First-principles data

PBE predicts that tetragonal MoGeSi(110) (I4mm) (film thickness 9.3 Å) has a work function Φ of 4.24 eV.
HSE06 gives a Si-on-B substitution in cubic boron antimonide (BSb) (F-43m) (1 in every 16 substituted) a calculated maximum gap around the Fermi energy of 0.810 eV and a calculated energy gap between occupied and unoccupied states of 0.000 eV.
PBE predicts that Ge substituting for Al in TlAlF4 (I4/mcm) (1 in 4) has a ΔE_sub of 6.44 eV.
PBEsol gives tetragonal LaFeSi(100) (P4/nmm) (film thickness 12.1 Å) (remark: doubtful) a work function Φ of 3.23 eV. Experimentally, LaFeSi (P4/nmm) has a work function of 3.2 eV (powder).
LDA predicts that a sheet of BiAs2Sb3Se4Te5 (remark: doubtful) has an electron affinity of 4.56 eV.
PBEsol predicts that the (010) surface of TiPdSi2 (P21/m) (7.1 Å film) has an electronic density of states near the Fermi level (within about 0.2 eV) of 0.637 states/eV per atom.
PBE+D3(BJ) gives Sn2S3Se (Pmc21) a mean atomic volume of 23.4 A^3/atom.
WC predicts that orthorhombic ZrTaMo(010) (Cmmm) (film thickness 6.9 Å) has an electronic density of states near the Fermi level (within about 0.2 eV) of 1.511 states/eV per atom.
r2SCAN gives a Sn-on-Bi substitution in rhombohedral BiRuO3 (R3c) (1 in every 6 substituted) (remark: doubtful: it includes the strain energy of another functional's geometry) a ΔE_sub of -0.34 eV.
optB88-vdW gives a (100) slab of orthorhombic barium zinc oxysulfide (BaZnOS) (Cmcm) (film thickness 3.9 Å) (remark: doubtful: it includes the strain energy of another functional's geometry) a surface energy of 0.86 J m-2.
r2SCAN gives a neutral Ge vacancy defect (site 1 of 5) in hexagonal Ge5Si (P63mc) (supercell of 36 atoms) (remark: doubtful: the moment doesn't fit the electron count, so bands are partly filled on this k-mesh) a net spin magnetic moment per cell of 0.629 μB and a maximum spin magnetic moment on a single atom of 0.148 μB.
PBEsol gives a (010) slab of brookite (titanium dioxide) (film thickness 13.8 Å) a mean nearest-neighbour (NN) spacing of 1.867 Å, a distance between the top and bottom atomic planes of the slab of 13.39 Å and a shortest interatomic distance of 1.785 Å.
optB88-vdW predicts that a two-dimensional crystal of sudovikovite (platinum diselenide) (number of layers: 3) has an ionization potential (IP) of 5.09 eV.
PBE gives NiAs-type SnCu(10-10) (film thickness 7.3 Å) a work function Φ of 4.19 eV.
PBE gives monoclinic Si2CGe (Cm) an electronic density of states near the Fermi level (within about 0.4 eV) of 0.121 states/eV per atom.
PBE predicts that As substituting for Te (site 1 of 2) in Cu2CdGeTe4 (C2) (under +0.75% of biaxial strain in the (110) plane, 1 in 20) (remark: doubtful) has a ΔE_sub of 0.68 eV.
PBEsol predicts that trigonal B4N3P(11-20) (P3m1) (film thickness 4.0 Å) has a surface energy of 1.10 J m-2.
PBEsol gives Sn2GeSi (R3m) an electronic density of states near the Fermi level (within about 0.4 eV) of 0.210 states/eV per atom.
MACE-MPA-0 (machine-learned potential) gives monoclinic In3Al4PAs6 (Cm) a GH of 28.19 GPa, a polycrystalline Young's modulus (Hill) of 74.38 GPa and a largest normal-mode wavenumber at the simulation cell's Brillouin-zone center of 407.3 cm-1.
PBE predicts that tetragonal HfSnSe4(001) (I41/a) (film thickness 3.4 Å) has a work function Φ of 6.04 eV.
revPBE+D3 predicts that SiGe5N8 (R-3m) has a conduction-band effective mass of 0.32 m_0.
HSEsol predicts that Fe substituting for W (site 1 of 4) in W4S7Se (P3m1) (1 in 16) (remark: doubtful: the step to a band edge, which was taken from another method's bands, may not hold here) has a calculated energy gap between occupied and unoccupied states of 0.000 eV.
r2SCAN+rVV10 predicts that orthorhombic AgCuAl(100) (Imm2) (film thickness 7.6 Å) (remark: doubtful: it includes the strain energy of another functional's geometry) has a surface energy of 1.65 J m-2.
r2SCAN predicts that the (100) surface of theta-Al2O3 (C2/m) (11.6 Å film) has a surface energy of 0.80 J m-2. Measurements on Al2O3 (phase not stated) find a mean surface energy of 0.905 J/m² (face).